Simulation summary

## AsCl2Mg4N (No. 119)
r2SCAN+D3(BJ) results
remark: doubtful
directionally averaged hole effective mass (harmonic mean): 0.833 m_e

## C2Ge3PbSi4 (No. 160), +1.2% biaxial strain in the (0001) plane
rev-vdW-DF2 results
lattice parameter a: 3.347 Å
unit cell dimension c: 55.38 Å
density: 5.206 g/cm3
average nearest-neighbor distance ⟨d_NN⟩: 2.175 Å
minimum distance from Pb to its nearest neighbors: 2.552 Å
longest Pb–neighbour distance in the first coordination sphere: 2.552 Å

## InBi (P4/nmm), +1% biaxial strain in the (001) plane
DFT (PBE) results
DOS near E_F (about ±0.2 eV): 0.305 states/eV per atom

## thallium lead iodide TlPbI3 (No. 63), +1.5% shear strain between [001] and [100]
DFT (PBE) results
calculated energy band gap: 2.16 eV
observed: unstrained TlPbI3 (Cmcm): band gap = 2.25 eV (single crystal)

## Nb3ZrO8 (Cmmm)
MS2 results
remark: doubtful
DOS near E_F (about ±0.4 eV): 0.841 states/eV per atom

## lithium tantalum niobium oxide Li2TaNbO6 (No. 83)
HSE06@PBE results
calculated energy band gap: 3.86 eV

## potassium tungsten oxide K3W4O12 (No. 229), at 8 GPa
DFT (PBEsol) results
DOS near E_F (about ±0.4 eV): 0.166 states/eV per atom

## LaYO3 (P3m1)
SCAN results
remark: doubtful: it includes the strain energy of another functional's geometry
enthalpy of formation: -3.83 eV/atom

## RbLiTa2O6 (Pmm2)
MACE-MPA-0 (machine-learned potential) results
enthalpy of formation: -2.76 eV/atom

## intermetallic CdZn11 (No. 25)
SevenNet-0 (machine-learned potential) results
arithmetic mean of the Voigt and Reuss shear moduli: 5.84 GPa
Hill Young's modulus E_H: 17.02 GPa

## Nb2CrN3 (P-6m2)
DFT (PBE) results
remark: doubtful: it includes the strain energy of another functional's geometry
enthalpy of formation: -0.78 eV/atom

## molybdenum cobalt nickel silicide MoCoNiSi6 (No. 107), +1.5% biaxial strain in the (001) plane
PET-OMAD-S (machine-learned potential) results
strain-induced change in total energy: 3.804 meV per atom
mean in-plane normal stress in the tension-positive convention: 2.957 GPa

## indium bismuth fluoride In2BiF (No. 129)
SevenNet-l3i5 (machine-learned potential) results
lowest zone-center optical phonon frequency (negative if imaginary): -72.45 cm^-1

## iridium molybdenum oxide IrMoO4 (No. 65), at 5 GPa
DFT (PBE) results
remark: not the ground state
lattice parameter a: 6.430 Å
unit-cell edge length b: 6.494 Å
unit cell dimension c: 3.152 Å
density: 8.886 g/cm3
average nearest-neighbor distance ⟨d_NN⟩: 1.975 Å
minimum distance from O to its nearest neighbors: 1.952 Å

## technetium oxide TcO2 (No. 14)
DFT (PBE) results
atomic volume: 10.9 Å3/atom

## indium gallium aluminum oxide In2GaAlO6 (No. 146), +2% biaxial strain in the (0001) plane
r2SCAN+D4 results
effective mass of electrons: 0.24 m_e

## magnesium zinc oxide MgZnO2 (No. 156), +1% biaxial strain in the (0001) plane
GLLB-SC results
remark: doubtful
directionally averaged hole effective mass (harmonic mean): 1.013 m_e

## Au (Fm-3m)
PBE+D3(BJ) results
atomic volume: 17.2 Å3/atom
observed: volume = 16.88 Å³/atom (293 K, diffraction)

## mercury cadmium sulfide HgCd3S4 (No. 6), at 4.5 GPa
PW91 results
calculated minimum direct band gap: 0.833 eV

## zinc-blende CdS, +1.5% uniaxial strain along [111], other dimensions held
PET-OMat-S (machine-learned potential) results
lowest zone-center optical phonon frequency (negative if imaginary): 209.1 cm^-1

## vacancy-ordered double perovskite Cs2TeCl6 (Fm-3m), -1% biaxial strain in the (001) plane
HSE06@PBE results
calculated energy band gap: 3.43 eV
observed: unstrained Cs2TeCl6 (Fm-3m): optical gap = 3.15 eV (powder, 300 K, UV-vis absorption)

## Mo2S5Se3SnTa (No. 156)
PBE+D3(BJ) results
enthalpy of formation: -0.67 eV/atom

## hafnium tungsten molybdenum nitride HfW2MoN2 (No. 99)
DFT (LDA) results
atomic volume: 12.1 Å3/atom

## YGa2N3 (P-3m1)
DFT (PBE) results
Θ_D (elastic): 495.0 K